With PET-OMAD-S (machine-learned potential), we obtain for orthorhombic Al<sub>3</sub>As<sub>2</sub>P (space group Imm2) a volume of 22.0 Å³ per atom.
With DFT-PBEsol, we obtain for rhombohedral GeO<sub>6</sub>SnZn<sub>2</sub> (space group R3) (+2.25% biaxial strain in (0001), no Poisson relaxation) a hole mass (harmonic mean over directions) of 2.696 m_e.
With DFT-r2SCAN, we obtain for tetragonal Ge<sub>2</sub>MoNiPd<sub>2</sub> (space group P-4m2) a volume of 14.8 Å³ per atom.
With MACE-MPA-0+D3(BJ) (machine-learned potential), we obtain for monoclinic HfSeTe (space group P2/m) (uniaxially strained by -1.2% along [100]) an energy relative to the unstrained cell of 0.467 meV/atom and a uniaxial stress, positive in tension of -0.478 GPa.
In the lab, IrO2 (P42/mnm) shows a volume of 10.68 Å³/atom (diffraction). With DFT-r2SCAN, we obtain for anatase iridium dioxide (space group I4<sub>1</sub>/amd) a volume of 12.1 Å³ per atom.
With DFT-PBE, we obtain for B2 RuTi (space group Pm-3m) (remark: without LO-TO splitting) a highest zone-center phonon frequency of 217 cm⁻¹.
Calculations on a two-dimensional (2D) nanosheet of NbReS<sub>4</sub> with DFT-r2SCAN yield a hole mass (harmonic mean over directions) of 2.530 m_e.
With MACE-MPA-0+D3(BJ) (machine-learned potential), we obtain for MgCdZnO3 (space group Cm) (+3% uniaxial strain along [001], other dimensions held) an energy relative to the unstrained cell of 4.714 meV/atom and a uniaxial stress, positive in tension of 3.762 GPa.
Calculations on monoclinic RuO<sub>4</sub> (ruthenium(VIII) oxide) (space group C2/c) (under 2 GPa pressure) with rev-vdW-DF2 yield a volume of 13.7 Å³ per atom.
Calculations on ScIn3O6 (space group P-3m1) (-1.6% uniaxial strain along [11-20]) with DFT-PBE yield a lattice constant a of 3.555 Å, a lattice constant c of 12.59 Å, a density of 5.925 g/cm³, a mean distance to the nearest neighbour of 2.138 Å, a shortest distance from O to its first shell of neighbours of 2.040 Å and a longest distance from O to its first shell of neighbours of 2.303 Å.
Calculations on O3-NaScO2 (space group R-3m) (+3% biaxial strain in the (0001) plane, other dimensions held) with DFT-PBEsol yield a static dielectric constant of 20.9.
Calculations on Bi2FeAlO6 (space group P4/mmm) (under 3 GPa) with PBE+U (remark: doubtful) yield a net magnetic moment of 0.49 μB per atom.
Calculations on NiAg2Al3 (space group P4/mmm) (-1.5% biaxial strain in the (001) plane) with DFT-PBE yield a density of states within about 0.2 eV of the Fermi level of 0.318 states/eV per atom, an energy relative to the unstrained cell of 1.112 meV/atom and a mean in-plane stress, positive in tension of -0.850 GPa.
Calculations on orthorhombic C<sub>2</sub>Ge<sub>2</sub>Si<sub>3</sub>Zr (space group Amm2) with DFT-PBEsol yield a density of states within about 0.2 eV of the Fermi level of 0.240 states/eV per atom.
Calculations on monoclinic BrPRu<sub>2</sub>S<sub>2</sub> (space group P2<sub>1</sub>) (+2.25% biaxial strain in (001), no Poisson relaxation) with DFT (LDA) (remark: doubtful) yield an energy relative to the unstrained cell of 19.70 meV/atom.
Calculations on monoclinic CoIr<sub>2</sub>RuSi<sub>8</sub> (space group P2/m) (uniaxially strained by +3% along [010]) with PET-OMAD-S (machine-learned potential) yield a volume of 14.5 Å³ per atom.
Calculations on orthorhombic Cu<sub>2</sub>NiSn (space group Amm2) (uniaxially strained by -1.2% along [010]) with SevenNet-0 (machine-learned potential) yield an energy relative to the unstrained cell of 0.486 meV/atom and a uniaxial stress, positive in tension of -0.946 GPa.
Calculations on cubic BaO<sub>6</sub>SrTiZr (space group F-43m) with DFT-HSE06 yield a calculated band gap of 3.89 eV.
With PET-OMAD-S+D3(BJ) (machine-learned potential), we obtain for Cs2TeCl3Br3 (space group R3m) (remark: without LO-TO splitting) a highest zone-center phonon frequency of 258 cm⁻¹.
With DFT-PBE, we obtain for orthorhombic MoRu<sub>11</sub> (space group Pmm2) (uniaxially strained by +2% along [100]) a lattice constant a of 2.785 Å, a lattice constant b of 12.88 Å, a lattice constant c of 4.703 Å, a density of 11.88 g/cm³, a mean distance to the nearest neighbour of 2.657 Å and a shortest distance from Ru to its first shell of neighbours of 2.646 Å.
Calculations on rhombohedral Ag<sub>3</sub>Cu<sub>3</sub>Sn<sub>2</sub> (space group R3m) with PW91 yield a calculated band gap of 0.00 eV.
Calculations on monoclinic Fe<sub>2</sub>K<sub>2</sub>Nb<sub>4</sub>O<sub>13</sub> (space group C2/m) with DFT-r2SCAN yield a largest spin moment on one atom of 3.670 μB.
With DFT-PBEsol, we obtain for FeCoNi2 (space group Fm-3m) a net magnetic moment of 1.41 μB per atom.
With DFT-PBE, we obtain for trigonal N<sub>3</sub>NbTaV (space group P3m1) (biaxial ε<sub>∥</sub> = +2.4%, (0001) plane) a volume of 10.7 Å³ per atom.
Calculations on orthorhombic HfO<sub>8</sub>SiTi<sub>2</sub> (space group Pmmm) (under 5 GPa pressure) with DFT-r2SCAN yield a lattice constant a of 2.947 Å, a lattice constant b of 6.414 Å, a lattice constant c of 6.459 Å, a density of 5.852 g/cm³, a mean distance to the nearest neighbour of 1.890 Å and a shortest distance from Ti to its first shell of neighbours of 1.885 Å.
With DFT-HSE06, we obtain for tetragonal GaMg<sub>2</sub>P<sub>4</sub>V (space group I-4) a calculated smallest direct gap of 1.299 eV.
Calculations on Ge2SbGaS5 (space group P3m1) with rev-vdW-DF2 yield a volume of 20.7 Å³ per atom.
Calculations on orthorhombic Au<sub>2</sub>CuSn (space group Pmm2) with MACE-MPA-0 (machine-learned potential) yield a formation energy of -0.02 eV per atom.
Calculations on hexagonal CdCo<sub>6</sub>Ge<sub>6</sub> (space group P6/mmm) with DFT-PBE yield a volume of 13.4 Å³ per atom.
With DFT-PBE, we obtain for monoclinic Al<sub>2</sub>GaN<sub>3</sub> (space group Cm) (uniaxially strained by -1.2% along [100]) a mean electron effective mass of 0.26 electron masses.
Calculations on hexagonal S<sub>4</sub>VW (space group P-6m2) with optB86b-vdW yield a density of states within about 0.2 eV of the Fermi level of 0.344 states/eV per atom, a spin polarisation near the Fermi level of -33.13 % and a largest spin moment on one atom of 0.645 μB.
Calculations on orthorhombic BiGaPt<sub>2</sub> (space group Pmmn) (biaxial ε<sub>∥</sub> = -2%, (001) plane) with SCAN yield a density of states within about 0.2 eV of the Fermi level of 0.372 states/eV per atom.